First-principles data

Compound, Space group, System, Theory, Remark, Result, experimental value
triclinic C₂₀H₁₆, P1̄, at 3 GPa, HSE06+D3, -, lattice constant a 7.213 Å; lattice constant b 7.336 Å; lattice constant c 11.73 Å; density 1.497 g/cm³; mean distance to the nearest neighbour 1.139 Å; shortest distance from C to its first shell of neighbours 1.063 Å, "C20H16 (P-1): a = 7.632, b = 7.818, c = 12.445 Å (single crystal, 143 K, single-crystal X-ray diffraction, on the paper's own axes)"
orthorhombic Ga₂Ca₂O₅, Ima2, -, r²SCAN, -, lattice constant a 14.62 Å; lattice constant b 5.589 Å; lattice constant c 5.365 Å; density 4.539 g/cm³; mean distance to the nearest neighbour 1.979 Å; shortest distance from Ga to its first shell of neighbours 1.825 Å, -
trigonal SnSiTe₃, P3̄1m, -1.5% biaxial strain in the (0001) plane, r2SCAN+rVV10, -, lattice constant a 7.007 Å; lattice constant c 7.306 Å; density 5.661 g/cm³; mean distance to the nearest neighbour 2.584 Å; shortest distance from Si to its first shell of neighbours 2.330 Å; longest distance from Si to its first shell of neighbours 2.508 Å, -
cubic GdLa₆Se₈, Fm3̄m, -, GGA-PBEsol, -, lattice constant a 11.98 Å; density 6.261 g/cm³; mean distance to the nearest neighbour 2.962 Å; shortest distance from La to its first shell of neighbours 2.996 Å; longest distance from La to its first shell of neighbours 2.997 Å, -
orthorhombic O, Cmcm, started as P-1, rVV10, doubtful, lattice constant a 7.486 Å; lattice constant b 4.063 Å, -
monoclinic CH₇N₇O₄, Pc, +1.5% biaxial strain in the (001) plane, HSE06+D3, -, lattice constant a 3.529 Å; lattice constant b 7.387 Å; lattice constant c 13.51 Å; density 1.712 g/cm³; mean distance to the nearest neighbour 1.114 Å; shortest distance from N to its first shell of neighbours 1.006 Å, "CH7N7O4 (Pc): a = 3.599 Å (single crystal, 293 K, single-crystal X-ray diffraction, on the paper's own axes)"
monoclinic MoWP₂Sb₂, Cm, +2.4% biaxial strain in the (001) plane, r²SCAN, -, lattice constant a 12.33 Å; lattice constant b 3.364 Å; lattice constant c 5.355 Å; density 8.750 g/cm³; mean distance to the nearest neighbour 2.522 Å; shortest distance from W to its first shell of neighbours 2.508 Å, -
triclinic Sb₄Ta₂O₁₁, P1̄, +3% biaxial strain in the (001) plane, r²SCAN, -, lattice constant a 6.863 Å; lattice constant b 7.781 Å; lattice constant c 9.916 Å; density 6.542 g/cm³; mean distance to the nearest neighbour 1.961 Å; shortest distance from Sb to its first shell of neighbours 1.976 Å, -
cubic AlCu₂Ti, Fm3̄m, -, r²SCAN, -, lattice constant a 5.980 Å; density 6.271 g/cm³; mean distance to the nearest neighbour 2.590 Å, a = 6.024 Å
rhombohedral Zn₆CdSe₇, R3m, -, HSE, -, lattice constant a 4.070 Å; lattice constant c 70.11 Å; density 5.239 g/cm³; mean distance to the nearest neighbour 2.477 Å, -
BiNbO4, C2/c, -1.5% biaxial strain in the (010) plane, HSE, -, lattice constant a 7.033 Å; lattice constant b 11.39 Å; lattice constant c 5.006 Å; density 7.874 g/cm³; mean distance to the nearest neighbour 1.958 Å; shortest distance from O to its first shell of neighbours 1.861 Å, unstrained BiNbO4 (phase not stated): density = 7.297 g/cm³ (from XRD lattice parameters)
rhombohedral Al₃B₂P₃As₂, R3m, -, r²SCAN, -, lattice constant a 3.669 Å; lattice constant c 45.77 Å; density 3.224 g/cm³; mean distance to the nearest neighbour 2.182 Å, -